DFT results

1. CsBiF6 [R-3], -0.5% biaxial strain in the (0001) plane: DFT (PBE) unit cell dimension a 8.206 angstrom, length of lattice vector c 8.489 angstrom, volumetric mass density 4.587 g/cm³, mean nearest-neighbour distance 2.182 angstrom, d_min(F–first shell) 2.040 angstrom, longest center-to-vertex distance in the F coordination polyhedron 2.040 angstrom [observed: unstrained CsBiF6 (R-3): a = 7.93, c = 8.274 Å (diffraction)]
2. MgZn3O4 [Amm2]: DFT (PBEsol) unit cell dimension a 3.264 angstrom, b-axis length 7.797 angstrom, length of lattice vector c 7.791 angstrom, volumetric mass density 4.765 g/cm³, mean nearest-neighbour distance 1.944 angstrom, d_min(Zn–first shell) 1.940 angstrom
3. Ge2N2O [Cmc21]: DFT (PBE) unit cell dimension a 9.436 angstrom, b-axis length 5.843 angstrom, length of lattice vector c 5.182 angstrom, volumetric mass density 4.400 g/cm³, mean nearest-neighbour distance 1.806 angstrom, minimum distance from Ge to any other atom 1.782 angstrom [observed: a = 9.312, b = 5.755, c = 5.105 Å (time-of-flight neutron diffraction, on the paper's own axes)]
4. WMo [P2/m], +2% biaxial strain in the (001) plane: DFT (PBEsol) unit cell dimension a 2.778 angstrom, b-axis length 4.534 angstrom, length of lattice vector c 7.575 angstrom, volumetric mass density 14.61 g/cm³, mean nearest-neighbour distance 2.684 angstrom, d_min(Mo–first shell) 2.681 angstrom